Calculated properties

Compound, Space group, System, Functional, Remark, Result, experimental value
In₂AlN₂As, P3m1, -, GGA-PBEsol, -, formation energy from the elements -0.13 eV/atom, -
ordered Zr₀.₅Ti₀.₅O₂, P2/c, +2% isotropic strain within the (010) plane, GGA-PBE, doubtful, directionally averaged hole effective mass (harmonic mean) 1.932 m_e, -
ZrSi3O8, P-4m2, at 6 GPa, GGA-PBE, -, mean atomic volume 19.3 Å3/atom, -
Zr3Hf3N8, Imm2, -, PET-OMAD-S (machine-learned potential), -, mean atomic volume 13.1 Å3/atom, -
Sr₂OCl₂, Cmmm, -, WC, -, mean atomic volume 22.9 Å3/atom, -
ferrous fluoride (FeF₂), P4₂/mnm, -1% strain applied along the [110] axis, DFT-LDA, not the ground state, DOS within ~0.2 eV of E_F 0.632 states/eV per atom; spin polarization near E_F -100 %; maximum local spin moment 3.795 μ_B, "unstrained FeF2 (rutile, P42/mnm): ordered moment 4.05 μB (powder, for Fe, neutron diffraction)"
tetragonal PTO, -, +3% strain applied along the [001] axis, GGA-PBE, doubtful: it relaxed to a cell whose proportions differ from the given one's by over 8%, conduction-band effective mass 1.00 m_e, -
Ag₂Cu₂OS, Cmm2, -3% strain applied along the [100] axis, SevenNet-l3i5 (machine-learned potential), doubtful: it relaxed to a cell whose proportions differ from the given one's by over 8%, mean atomic volume 18.3 Å3/atom, -
AuAs₃, P4/mmm, -, GGA-PBEsol, -, formation energy from the elements 0.10 eV/atom, -
In2GaAlO6, P-6m2, +0.8% uniaxial strain along [0001], HSE06@PBE, -, calculated energy band gap 3.12 eV, -
In₄GaAl₂P₇, R3m, "-3% strain along the [0001] axis, no transverse cell relaxation", GGA-PBE, -, calculated energy band gap 1.01 eV, -
CuBiO₃, R3̄c, -, GGA-PBE, without LO-TO splitting, highest phonon wavenumber at q = 0 (without LO–TO splitting) 483 cm-1, -
Nb₃CN₂, C2/m, -, rSCAN, -, mean atomic volume 11.1 Å3/atom, -
Sr₂TiRuO₆, P4/mmm, -3% strain applied along the [100] axis, SevenNet-l3i5 (machine-learned potential), -, mean atomic volume 12.2 Å3/atom, -
Mn₄Ni₃Pd, Im3̄m, +2% isotropic strain within the (111) plane, SevenNet-0 (machine-learned potential), -, mean atomic volume 13.7 Å3/atom, -
Ni4Cu3In7, P3m1, at 10 GPa, PET-OMat-S (machine-learned potential), -, mean atomic volume 16.7 Å3/atom, -